Simulation summary

At the PBE level, BGaPSb (R3m) (remark: doubtful) shows an ε(0) of 13.1.

At the PBE level, O3SrTi (R3m) (+1.5% biaxial strain in the (11-20) plane) (remark: doubtful: the cells may differ in a second way, such as a distortion that only some of them made, so their differences needn't come from the stated change) shows an ε(0) of 83.0. In experiments on unstrained O3SrTi (Pm-3m), the static permittivity is 290 (dielectric spectroscopy up to GHz).

At the PBEsol level, S2ScTl (P6_3/mmc) (+2% biaxial strain in the (10-10) plane) shows an ε(0) of 33.6.

According to PBEsol, AlGa2InP4 (Amm2) (-3% biaxial strain in the (100) plane) (remark: doubtful) has an ε(0) of 12.3.

At the PBEsol level, chalcopyrite MgP2Si (I-42d) (+1.6% uniaxial strain along [001]) (remark: doubtful) shows an ε(0) of 11.3.

At the PBE level, CdS2Zn (P-4m2) shows an ε(0) of 10.0.

At the PBEsol level, Cd2MgSeTe2 (P3m1) (-1.6% uniaxial strain along [1-100]) (remark: doubtful) shows an ε(0) of 10.3.

At the r2SCAN level, AlNbO4 (P-1) shows an ε(0) of 16.0. Experimentally, AlNbO4 (C2/m) has a static permittivity of 12 (ceramic, at microwave frequency).

According to PBE, wurtzite CSi (at 15 GPa) has an ε(0) of 10.3. In the lab, CSi (3C and 6H) at ambient pressure shows a static permittivity of 9.7.

At the PBEsol level, anatase-type O2Zr shows an ε(0) of 15.6. As measured, O2Zr (phase not stated) has a static permittivity of 25 (approximate value).

At the PBE level, zincblende AlP (+1.6% biaxial strain in the (110) plane, other dimensions held) shows an ε(0) of 10.6. In the lab, unstrained AlP (zincblende, F-43m) shows a static permittivity of 9.8 (298 K).

At the PBE+D3(BJ) level, BrCs (Pm-3m) (on the lattice of CsCl) shows an ε(0) of 6.2. Experiment gives unstrained BrCs (Pm-3m) a static permittivity of 6.5.

At the PBEsol level, β-Lu2O7Si2 (+2.4% uniaxial strain along [100], other dimensions held) shows an ε(0) of 9.3.

According to LDA, Ga2AlN3 (P3m1) has an ε(0) of 9.3.

At the r2SCAN level, Al2N3Sc (P6_3mc) (on the lattice of GaAl2N3) shows an ε(0) of 9.3.

According to PBEsol, CaBrCl (P2/m) (-1.2% biaxial strain in the (001) plane) has an ε(0) of 7.4.